First-principles data

Hg$_{2}$ZnS$_{3}$ (C2)
functional: HSE06@PBE
theoretical E$_{g}$ (direct): 2.196 eV

Ga5PAs4 (R3m)
functional: HSE03
theoretical E$_{g}$ (direct): 1.405 eV
lab value: GaP0.2As0.8 (alloy, F-43m): band gap 1.65 eV (300 K, direct, electroreflectance)

ZrPCl (P3m1)
functional: GW (G0W0 from PBE)
theoretical E$_{g}$ (direct): 2.531 eV

Bi2SeTe2, sheet
functional: r2SCAN meta-GGA
theoretical E$_{g}$ (direct): 1.469 eV

HfGeSi2O8 (Pm), +3% biaxial strain in the (010) plane, other dimensions held
functional: DFT (PBE)
theoretical E$_{g}$ (direct): 1.655 eV

Cs$_{2}$LiLaCl$_{6}$ (CLLC) (P4/mmm), biaxial ε$_{∥}$ = -3%, (001) plane
functional: DFT (PBE)
theoretical E$_{g}$ (direct): 3.532 eV

GeSSe, isolated sheet, +3% in-plane biaxial strain
functional: HSE06 hybrid DFT
theoretical E$_{g}$ (direct): 1.434 eV

ordered Mg$_{0.75}$Zn$_{0.25}$O (P$\bar{4}$3m), ε$_{biax}$ = -1.5% in the (001) plane, all other strains zero
functional: HSE06@PBE
theoretical E$_{g}$ (direct): 4.445 eV

GaAlO3 (Cm), +0.75% biaxial strain in the (001) plane
functional: PBE0@PBE
theoretical E$_{g}$ (direct): 5.758 eV
lab value: GaAlO3 (alloy, R-3c): band gap 6.45 eV (film, XPS energy-loss onset)

PbF$_{4}$ (lead tetrafluoride) (I4/mmm)
functional: GW (G0W0 from PBE)
theoretical E$_{g}$ (direct): 4.014 eV

Mg5S4Se (R3m)
functional: r2SCAN+D4
theoretical E$_{g}$ (direct): 3.457 eV

Mg$_{2}$GeO$_{4}$ (magnesium orthogermanate) (P$\bar{3}$m1), ε$_{biax}$ = +1% in the (0001) plane, all other strains zero
functional: HSE06@PBE
theoretical E$_{g}$ (direct): 5.049 eV
lab value: Mg2GeO4 (spinel, Fd-3m): optical gap 5.1 eV (film, spectroscopic ellipsometry)

ordered AlP$_{0.25}$As$_{0.75}$ (R3m)
functional: AM05
theoretical E$_{g}$ (direct): 1.975 eV

SnO (tin monoxide) (Pmn2$_{1}$), shear strain of +1.8% between the [001] and [100] directions
functional: HSE06@PBE
theoretical E$_{g}$ (direct): 2.556 eV
lab value: unstrained SnO (P4/nmm): smallest direct gap 2.27 eV

MgAl2SnO6 (R32)
functional: HSEsol
theoretical E$_{g}$ (direct): 3.220 eV

Bi2WO6 (Aea2), +1.6% uniaxial strain along [001]
functional: HSE06@PBE
theoretical E$_{g}$ (direct): 3.517 eV